First-principles data

At the HSE06 hybrid DFT level, O$_6$PbV$_2$ (space group Pnma) ([001], [010] shear strain component = +3.6%) shows a computed smallest direct gap of 3.254 eV. In the lab, unstrained O6PbV2 (Pnma) shows a band gap of 2.6 eV.
According to HSE06@PBE, Cd4Zn2S3Se3 (space group P3m1) has a computed band gap of 1.41 eV.
At the r²SCAN+rVV10 level, HfOTe (space group P3m1) shows a density of states within about 0.2 eV of the Fermi level of 0.148 states/eV per atom.
At the PBE+D3(BJ) level, HgPSe3 (space group C2/m) (+1% biaxial strain in the (001) plane) shows a volume of 25.4 Å³ per atom. In the lab, unstrained HgPSe3 (C2/c) shows a volume of 25.06 Å³/atom (diffraction).
According to PET-OMAD-S (machine-learned potential), GeO$_6$Si$_2$ (space group C2) (-0.75% strain applied along the [100] axis) has an energy relative to the unstrained cell of 0.143 meV/atom and a uniaxial stress, positive in tension of -0.456 GPa.
At the HSE06@PBE level, Ga$_2$InN$_3$ (space group P3m1) (+3% biaxial strain parallel to (0001)) shows a computed band gap of 1.41 eV.
At the r2SCAN meta-GGA level, W3Al (space group Pm-3n) shows a Poisson's ratio (Hill average) of 0.258, a longitudinal speed of sound in a polycrystal of 5.509 km/s, a transverse speed of sound in a polycrystal of 3.149 km/s and an elastic Debye temperature of 419.0 K.
According to r2SCAN meta-GGA, C$_{12}$LiMg (space group P6/mmm) has a bulk modulus of 171 GPa.